compound; symmetry; case; functional; remark; ε∞; lab value
MgLiPO4; Pnma; -; RPBE; -; 2.65; -
tetragonal KN3; -; -; revPBE; -; 2.32; electronic permittivity = 2.3
orthorhombic Sb2Se3; Pnma; on the r2SCAN+rVV10 structure; r2SCAN+rVV10 with independent particles and HSE06's gap; -; 15.2; electronic permittivity = 13.7 (Sb2S3 type, single crystal, in the basal plane, 300 K, infrared reflectivity)
NbInCa2O6; P21/c; -; HSE06; -; 4.12; -
alpha-ZnLiPO4; -; -; HSE06+D3; -; 2.51; -
monoclinic double perovskite NbYbSr2O6; -; -; HSE06; -; 4.05; -
Mo2K2O7; P-1; -; PBEsol; -; 3.36; -
BaSm2ZnO5; Pnma; -; HSEsol; -; 4.12; -
B1 LiCl; -; -; PBEsol; -; 3.07; electronic permittivity = 2.75 (NaCl structure, 290 K)
EuO; Fm-3m; -; HSE06; -; 8.76; electronic permittivity = 3.85
galena (PbS); Fm-3m; -; HSE06+D3; -; 14.3; electronic permittivity = 18.5 (NaCl type)
rocksalt NaBr; Fm-3m; -; HSE06+D3; -; 2.78; electronic permittivity = 2.6 (rocksalt, long-wavelength electronic)
orthorhombic PbCsBr3; -; -; r2SCANh; -; 3.86; -
BaTe4O9; C2/c; -; PBE0; -; 3.75; -
cubic diamond (C); -; -; BLYP; -; 5.77; electronic permittivity = 5.67 (diamond, square of refractive index, labelled sodium D line)
cubic double perovskite WZnBa2O6; -; -; revPBE+D3; -; 4.89; -
3C-SiC; F-43m; -; r2SCAN; -; 6.49; electronic permittivity = 6.52 (3C, 300 K)
K2CrO4; Pnma; -; BLYP; it relaxed far from the starting structure; 2.59; -
α-BeO; -; -; PBE; -; 3.10; electronic permittivity = 2.95 (wurtzite)
Ti2Nd2O7; P21; -; PBE; -; 5.44; -
α-Cr2O3; -; -; revPBE+D3; -; 9.67; electronic permittivity = 6.5 (square of refractive index)
perovskite KMgF3; Pm-3m; on the r2SCAN+rVV10 structure; r2SCAN; -; 2.03; electronic permittivity = 1.85 (single crystal, infrared reflectivity at room temperature)
perovskite RbMnF3; Pm-3m; -; HSE06+D3; -; 2.27; electronic permittivity = 2.1 (300 K, infrared reflectivity)
B1 CaS; -; -; r2SCAN; -; 4.59; -